DFT results

PW91 gives the (10-10) surface of rhombohedral HfZrC2 [#166] (5.7 Å film) a vacuum work function of 4.0 eV. WC gives the (001) surface of B20 RuGe [P213] (7.2 Å film) a vacuum work function of 4.8 eV. GGA-PBEsol predicts that the (010) surface of MoSi2C3 [Imm2] (14.4 Å film) has a vacuum work function of 5.2 eV. GGA-PBE predicts that the (001) surface of orthorhombic W2MoSi6 [#21] (19.7 Å film) has a vacuum work function of 4.3 eV. r²SCAN gives the (001) surface of Co2P [Pnma] (13.1 Å film) a vacuum work function of 4.9 eV. LDA predicts that the (100) surface of Pd2GeSi [Pmn21] (5.2 Å film) has a vacuum work function of 4.8 eV. Experimentally, PdSe2 (puckered pentagonal layered, Pbca) has a work function of 4.88 eV (film, 20 layers, Kelvin probe force microscopy). GGA-PBEsol predicts that the (001) surface of cubic palladium diselenide (9.4 Å film) has a vacuum work function of 4.8 eV. LDA gives the (001) surface of orthorhombic MoCr2Ge6 [#21] (20.0 Å film) (remark: doubtful) a vacuum work function of 4.4 eV. r²SCAN gives a neutral V(Ge) center in a sheet of GeIn2Te4 (28-atom cell) a vacuum work function of 5.6 eV. GGA-PBE predicts that the (001) surface of monoclinic WGeSi [#12] (12.1 Å film) has a vacuum work function of 4.7 eV. GGA-PBE gives the (001) surface of orthorhombic WMo2 [#69] (20.0 Å film) a vacuum work function of 4.1 eV. GGA-PBEsol predicts that the (100) surface of orthorhombic TiPdSi2 [#31] (3.9 Å film) has a vacuum work function of 4.6 eV.